Calculated properties

AuTlTe2 in No. 119, biaxially strained by -2.25% in the (001) plane, cell otherwise fixed
functional: GGA-PBEsol
remark: without LO-TO splitting
highest optical phonon frequency at Γ: 146 cm^-1

CuRu in No. 221
functional: AM05
average DOS within approximately ±0.2 eV of the Fermi level: 1.180 states/eV per atom
avg. Fermi velocity vF: 3.950 10⁵ m/s

Ga8SnGeO16 in No. 2
functional: PBEsol+D3
conduction-band effective mass: 0.25 m₀

Rb2CoSe2O6 in No. 12
functional: PBE+U
maximum spin magnetic moment on a single atom: 2.740 μ_B

Pd4Au3Ag in No. 12, biaxially strained by -1.5% in the (100) plane
functional: MACE-MPA-0 (machine-learned potential)
strain energy: 3.800 meV atom⁻¹
half-trace of the in-plane stress tensor (compression negative): -2.509 GPa

DyTaO4 in P2/c
functional: GGA-PBEsol
remark: not the ground state
volume: 12 Å³/atom
measured: volume = 12.36 Å³/atom (diffraction)

alpha-MgCl2 in R-3m
functional: GW (G0W0 from PBEsol)
calculated band gap Eg: 8.1 eV
measured: band gap = 9.2 eV

open-framework Si (Si24), -3.6% axial strain in the [010] direction
functional: HSE06@PBE
calculated lowest direct bandgap: 0.921 eV
measured: unstrained Si (Cmcm): smallest direct gap = 1.51 eV (single crystal, optical absorption)